First-principles data

BaAl$_4$Se$_7$ (Pc, monoclinic), on the r2SCAN+rVV10 structure by r²SCAN with spin-orbit coupling => theoretical band gap 2.91 eV
MnPS$_3$ (C2/m, monoclinic) by HSE06+D3 (remark: D3 may have made this false) => spin moment of Mn 4.41 μB; vs experiment: ordered moment 4.43 μB (monoclinic layered, antiferromagnetic, for Mn, neutron powder diffraction)